Q: What does GGA-PBEsol give for ZrSnO₄ [No. 113] ((2,2) superlattice)?
A: The mean atomic volume is 12.5 Å3/atom.

Task: estimate the GGA-PBEsol result for Ti₂FeCoNi₂GaAl [No. 25] ((1,1) superlattice).
Answer: mean atomic volume 12.1 Å3/atom

Q: What does PBEsol+DMFT give for TiNb [No. 59]?
A: The max. long-lived d moment (PM state) is 0.314 Bohr magnetons, the largest instantaneous d-shell magnetic moment is 1.766 Bohr magnetons and the mass enhancement factor is 1.202.

Q: What does GGA-PBEsol give for Cu₆InSn [No. 187] ((1,1) superlattice)?
A: The formation enthalpy is -0.02 eV/atom.

Q: What does GGA-PBEsol give for U₂SOTe₂ [No. 11] ((2,2) superlattice)?
A: The magnetic moment per atom is 0.66 Bohr magnetons per atom.

Q: What does GGA-PBEsol give for TaTiNbMo₃ [No. 10] ((1,1) superlattice)?
A: The average DOS within approximately ±0.4 eV of the Fermi level is 0.952 states/eV per atom.

Task: estimate the GGA-PBEsol result for MnP-type ZrTe.
Answer: mean atomic volume 23.6 Å3/atom
When ZrTe (Pnma) is measured, the volume is 24.20 Å³/atom (293 K, diffraction).

Q: What does GGA-PBEsol give for HfMn₄Zn [No. 216]?
A: The bulk modulus B_0 is 222 GPa.

Task: estimate the r²SCAN+D3(BJ) result for a 2D form of TaSe₂ (bilayer, 180° twist, Se on top of Se).
Answer: work function φ 4.78 eV

Task: estimate the PBEsol+DMFT result for Co₄Rh [No. 87].
Answer: max. long-lived d moment (PM state) 0.848 Bohr magnetons, largest instantaneous d-shell magnetic moment 1.670 Bohr magnetons and mass enhancement factor 2.347

Task: estimate the r²SCAN result for AgRuRh2Co2 [Pm] (2 + 2 superlattice).
Answer: magnetic moment per atom 0.94 Bohr magnetons per atom

Q: What does GGA-PBEsol give for Cr4AlGa [P4/nmm] (2 + 2 superlattice)?
A: The formation enthalpy is -0.09 eV/atom.

Task: estimate the rMS-RPBEl result for NbPt2 [Immm].
Answer: calculated bandgap 0.00 eV

Q: What does GGA-PBEsol give for FeCoPt₂ [No. 25]?
A: The formation enthalpy is -0.14 eV/atom.

Task: estimate the MACE-MPA-0 (machine-learned potential) result for Zr₄In₂AlGa [No. 65] ((1,1) superlattice).
Answer: mean atomic volume 20.7 Å3/atom

Q: What does MACE-MPA-0 (machine-learned potential) give for Sr₂Y₂O₄IBr [No. 99] ((2,2) superlattice)?
A: The formation enthalpy is -2.93 eV/atom.

Q: What does GGA-PBEsol give for Fe₃CoPdPt [No. 10] ((1,1) superlattice)?
A: The avg. distance from Pd to its 13 NNs is 2.687 Å and the avg. distance from Pt to its 13 NNs is 2.687 Å.

Q: What does r²SCAN+D3(BJ)-ATM give for ordered Ta₀.₅Nb₀.₅Te₂ [No. 156] ((4,4) superlattice)?
A: The calculated bandgap is 0.00 eV.

Q: What does GGA-PBEsol give for Ta4VW [Pmmm] (2 + 2 superlattice)?
A: The formation enthalpy is -0.01 eV/atom.

Q: What does HSE give for Ru₂BC [No. 187] ((1,1) superlattice)?
A: The average DOS within approximately ±0.4 eV of the Fermi level is 0.200 states/eV per atom.

Q: What does HSE give for PtSe₂ [No. 166]?
A: The calculated bandgap is 0.81 eV.
When PtSe2 (1T, P-3m1) is measured, the band gap is 0.62 eV (film, bilayer, scanning tunneling spectroscopy).

Q: What does r²SCAN give for rutile CuF₂ [No. 136]?
A: The formation enthalpy is -1.82 eV/atom.
As measured, CuF2 (P21/c) has a formation enthalpy of -128.8 kcal/mol (single crystal, 298.15 K, fluorine combustion calorimetry).

Task: estimate the GGA-PBEsol result for ordered Ta₀.₂₅Nb₀.₇₅Co [No. 107].
Answer: mean atomic volume 13.9 Å3/atom

Q: What does SevenNet-l3i5 (machine-learned potential) give for CrFeNi₈ [No. 85] ((2,2) superlattice)?
A: The Voigt–Reuss–Hill shear modulus is 81.67 GPa, the E_Hill is 215.7 GPa, the VRH Poisson's ratio is 0.320, the speed of sound (longitudinal, polycrystalline) is 5.930 km/s, the polycrystalline shear wave velocity is 3.049 km/s and the θ_D^el is 458.3 K.

Q: What does r²SCAN give for SrCoPdGa [P21/m] (2 + 2 superlattice)?
A: The mean atomic volume is 21.4 Å3/atom.

Task: estimate the GGA-PBEsol result for Heusler NbCo₂Ga.
Answer: a 5.878 Å, density 9.172 g/cm³, ⟨d_NN⟩ 2.545 Å and avg. distance from Ga to its 8 NNs 2.545 Å
Experimentally, it has a = 5.954 Å (Cu2MnAl type).

Task: estimate the r²SCAN result for ordered In₀.₅Ga₀.₅P [No. 65] ((3,3) superlattice).
Answer: mean atomic volume 24.1 Å3/atom

Q: What does GGA-PBEsol give for SmCoSi [No. 129]?
A: The formation enthalpy is -0.68 eV/atom.

Q: What does r²SCAN give for La₂Rh₂Pd₂BiSbAs₂ [No. 11] ((2,2) superlattice)?
A: The formation enthalpy is -1.00 eV/atom.

Q: What does HISS give for BaLa2Fe [R3m]?
A: The mean atomic volume is 37.2 Å3/atom.

Q: What does GGA-PBEsol give for Na₂Sr₂ZnHgBi₂ [No. 115] ((2,2) superlattice) (remark: doubtful: the gap is so narrow that the bands may be inverted)?
A: The m_e* is 0.18 m0.

Task: estimate the r²SCAN result for Mg2GeSiN4 [I-4].
Answer: mean atomic volume 11.1 Å3/atom